Simulation summary

monoclinic As1 Be1 P1 Si1 (space group Cc)
functional: HSE
theoretical lowest direct bandgap: 1.69 eV
theoretical band gap with SOC: 1.64 eV
crystal density: 3.36 g/cm³
E_hull (compound itself excluded from the hull): 4 meV per atom

tetragonal La1 Ni2 P2 (space group I4/mmm)
functional: GGA-PBEsol
heat of formation: -1.1 eV per atom

monoclinic As1 Te3 Y1 (space group P2₁/m)
functional: r²SCAN+rVV10
crystal density: 5.61 g/cm³
E_hull (compound itself excluded from the hull): 72 meV per atom
cohesive energy E_c: 3.78 eV per atom

orthorhombic Ba1 Cu1 Sc1 Se3 (space group Cmcm)
functional: r²SCAN+rVV10
heat of formation: -1.7 eV per atom

BeGeN2 (space group Pmc21)
functional: derived from a search for surface states (r²SCAN)
semilocal E_g(surface)/E_g(bulk): 99 %

tetragonal Al1 Cu1 Se4 Sn1 (space group I4̄)
functional: HSE
heat of formation: -0.6 eV per atom

In2AsP (space group P-4m2)
functional: HSE
net magnetic moment μ: 0.0 μB per atom

CuMg2AlSe4 (space group I-42m)
functional: HSE
heat of formation: -1.1 eV per atom

monoclinic AlNbO₄
functional: r²SCAN+rVV10
conduction-band effective mass: 1.52 m_e

monoclinic Ag2 Hg1 Se3 Si1 Te1(111) surface (space group Cm)
functional: r²SCAN+rVV10
surface energy per unit area: 0.4 J/m^2

Ce7O12 (space group R-3)
functional: r²SCAN
crystal density: 6.57 g/cm³
E_hull (compound itself excluded from the hull): -22 meV per atom
cohesive energy E_c: 7.01 eV per atom
electronic DOS g(E_F): 1.57 per eV per atom

monoclinic Cs24 O24 Pr7 Sc1 (space group Cm)
functional: r²SCAN0
atomic volume: 28 Å^3/atom

cubic Pd3 Zn1 (space group Pm3̄m)
functional: r²SCAN
crystal density: 10.98 g/cm³
E_hull (compound itself excluded from the hull): 46 meV per atom
cohesive energy E_c: 3.75 eV per atom
electronic DOS g(E_F): 1.01 per eV per atom

TiNb2N (space group P4/nmm), (210) surface
functional: r²SCAN
workfunction: 3.6 eV

monoclinic N5 O2 Zr5(101) surface (space group C2/m)
functional: r²SCAN
surface energy per unit area: 1.4 J/m^2

Y3Tl (space group P63/mmc)
functional: r²SCAN
G: 28 GPa
elastic modulus: 70 GPa

orthorhombic Dy2 Ni3 Si5 (space group Ibam), neutral point defect v_Ni
functional: r²SCAN
remark: 4f moments left out
ΔM_tot per vacancy: 0.00 Bohr magnetons

trigonal Co2 Mn1(011̄1) surface (space group P3̄m1)
functional: r²SCAN
surface energy per unit area: 2.0 J/m^2

Ti3GeC2 (space group P63/mmc)
functional: r²SCAN
heat of formation: -1.0 eV per atom

orthorhombic N4 Sc3 Zr1 (space group Cmmm)
functional: GGA-PBEsol
specific surface energy of the easiest face in its most favourable termination: 1.43 J/m^2

tetragonal Cd7 P32 Si16 W1 Zn8 (space group I4̄)
functional: r²SCAN
G: 50 GPa
elastic modulus: 126 GPa

rhombohedral Cl2 Ni1 O8 (space group R3̄)
functional: r²SCAN+U
remark: the magnetic order is undecided
largest atom-resolved magnetic moment: 1.74 Bohr magnetons
spontaneous magnetization: 0.16 T
E(lowest non-FM order) − E(FM): 0.0 meV per magnetic atom

Nb3S4 (space group P63/m)
functional: r²SCAN
particle elongation (Gibbs–Wulff construction): 1.19
ECS flatness: 1
Wulff area fraction of the main facet family: 56 %
Wulff-averaged surface energy: 0.84 J/m^2
ΔE_f (5 nm particle): -1.172 eV per atom
sphericity (Wulff construction): 0.94

post-perovskite CaRhO₃, neutral point defect v_O, at the O-rich extreme
functional: r²SCAN
E_f: 3.1 eV

triclinic Fe2 Sc1 Se4 (space group P1̄)
functional: r²SCAN
atomic volume: 22 Å^3/atom

LiCuIrO4 (space group Imma)
functional: r²SCAN
heat of formation: -1.1 eV per atom

triclinic Fe4 Li1 Mn2 Na1 O24 P6 (space group P1)
functional: r²SCAN+U
free energy of adsorption ΔG_ads of OH: 1.66 eV

Sc5NbN6 (space group C2/m), (10-1) surface
functional: r²SCAN
surface energy per unit area: 1.4 J/m^2

monoclinic Cu1 Mo2 O7 (space group P2/c)
functional: HSE
theoretical bandgap: 3.5 eV

orthorhombic Al1 Li1 Se2 (space group Pna2₁)
functional: DD-r²SCANH with spin-orbit coupling
theoretical bandgap: 5.0 eV
lab value: band gap 3.6 eV (powder, optical band gap)

cubic Rh1 Sb1 Zr1 (space group F4̄3m)
functional: r²SCAN+rVV10
theoretical lowest direct bandgap: 2.21 eV

orthorhombic C1 Fe2 Si1 Zr1(001) surface (space group Cmcm)
functional: r²SCAN
surface energy per unit area: 2.6 J/m^2